{"compound": "AlI3", "system": "sheet, +3% biaxial strain in its plane", "method": "HSE06", "ionization potential [eV]": 7.07}
{"compound": "Cu", "space_group": "Fm-3m", "method": "PBE", "volume per atom [Å³/atom]": 11.9, "measured": "volume = 11.81 Å³/atom (diffraction)"}
{"compound": "rhombohedral MoSnN2", "space_group": "R-3m", "system": "pressurized to 7.5 GPa", "method": "AM05", "volume per atom [Å³/atom]": 11.9}
{"compound": "tetragonal ordered ZnS0.5Se0.5", "space_group": "P-4m2", "method": "PET-OMAD-S+D3(BJ) (machine-learned potential)", "formation energy per atom [eV atom⁻¹]": -0.73}
{"compound": "MoTe2 (molybdenum ditelluride)", "system": "2D sheet, uniaxial strain of +4.8% parallel to the shortest primitive vector", "method": "MACE-MPA-0 (machine-learned potential)", "remark": "without LO-TO splitting", "highest Γ-point phonon frequency [cm-1]": 261}
{"compound": "tetragonal Li2Cu2MoS4", "space_group": "I-42m", "method": "PBE", "remark": "doubtful", "highest spin moment of any atom [Bohr magnetons]": 1.318}
{"compound": "Co3PtSi4", "space_group": "R3", "method": "SevenNet-l3i5 (machine-learned potential)", "wavenumber of the lowest-lying optical phonon at the Brillouin zone centre (negative if imaginary) [cm-1]": 99.36}
{"compound": "rhombohedral CaCN2 (calcium cyanamide)", "space_group": "R-3m", "system": "-1.2% [11-20] uniaxial strain", "method": "SCAN", "CBM effective mass [mₑ]": 0.59}